Calculated properties

compound & symmetry & system & theory & remark & result & experiment \\
\hline
orthorhombic Pb$_{2}$MnO$_{3}$ (lead manganese oxide) & Immm & - & GGA-PBEsol & not the ground state; without LO-TO splitting & highest optical phonon frequency at Γ 504 cm-1 & - \\
cubic LiPF$_{6}$ (lithium hexafluorophosphate) & Fm$\bar{3}$m & - & LDA & - & computed direct gap E$_{g}$,dir 7.753 eV & - \\
NiAs-type MgTe & P63/mmc & -3% biaxial strain in the (11-20) plane & AM05 & without LO-TO splitting & highest optical phonon frequency at Γ 322 cm-1 & - \\
alpha-magnesium chloride & R$\bar{3}$m & - & r2SCAN+D3(BJ) & - & softest optical mode frequency at q = 0 (negative if unstable) 162.2 cm-1 & - \\
cubic intermetallic LaRu & Pm$\bar{3}$m & - & HSEsol+SOC & doubtful & Fermi velocity averaged over the Fermi surface 8.332 10⁵ m/s & - \\
chalcopyrite silver aluminum sulfide & I$\bar{4}$2d & -1% uniaxial strain along [001] & GGA-PBEsol & - & softest optical mode frequency at q = 0 (negative if unstable) 33.84 cm-1; average high-frequency dielectric constant 6.146; directionally averaged long-wavelength refractive index 2.479; n$_{e}$ − n$_{o}$ -0.081 & unstrained AgAlS2 (chalcopyrite, I-42d): refractive index 2.3 \\
rhombohedral Na$_{4}$CdN$_{2}$ (sodium cadmium nitride) & R$\bar{3}$m & - & GGA-PBEsol & - & mean atomic volume 17 Å³ per atom & - \\
Hf4AgN2S & P-6m2 & - & PET-OMat-S (machine-learned potential) & without LO-TO splitting & highest optical phonon frequency at Γ 523 cm-1 & - \\
Cs2SnSe3 & Cmcm & - & MACE-MPA-0+D3(BJ) (machine-learned potential) & - & ΔE$_{f}$ -0.9 eV per atom & - \\
cubic NaYOsH$_{6}$ (sodium yttrium osmium hydride) & F$\bar{4}$3m & at 8 GPa & GGA-PBEsol & - & mean atomic volume 9 Å³ per atom & - \\
Pb4CdSnTe6 & P-3m1 & - & r²SCAN & - & ΔE$_{f}$ -0.4 eV per atom & - \\
FeCoNiPt & Pmmm & - & HSE12s & - & magnetic moment per atom 1.7 μ_B/atom & FeCoNiPt (alloy, Fm-3m): saturation moment per atom 1.452 μB (50 K, isothermal magnetization) \\